As measured, ZrN (Fm-3m) has a volume of 11.99 Å³/atom (diffraction). When cubic zirconium nitride is calculated with MACE-MPA-0 (machine-learned potential), the mean atomic volume is 12 A^3/atom.